Calculations on Ag (Fm-3m) with DFT (PBEsol) yield a ν$_{VRH}$ of 0.364, a polycrystalline longitudinal sound velocity of 3.935 km s⁻¹, a speed of sound (shear waves, polycrystal) of 1.819 km s⁻¹ and a Debye temperature derived from elastic moduli of 239.0 K. Experiment gives it a Poisson's ratio of 0.38 (bulk), a longitudinal speed of sound of 3650 m/s (298 K), a transverse speed of sound of 1660 m/s and a Debye temperature of 225 K (compiled low-temperature limit).
Calculations on Sb (Pm-3m) (at 1 GPa) with DFT (PBE) yield a ν$_{VRH}$ of 0.332. Experimentally, Sb (R-3m) at ambient pressure has a Poisson's ratio of 0.33 (293 K).